DFT results

GGA-PBE run on TiSnSi₂O₈ (space group Pmmm, no. 47) finished: K0 = 218 GPa
GGA-PBE run on B2 RuHf (space group Pm3̄m, no. 221) finished: ΔHf = -0.8 eV atom⁻¹; vs expt.: formation enthalpy -184 kJ/mol (by calorimetry)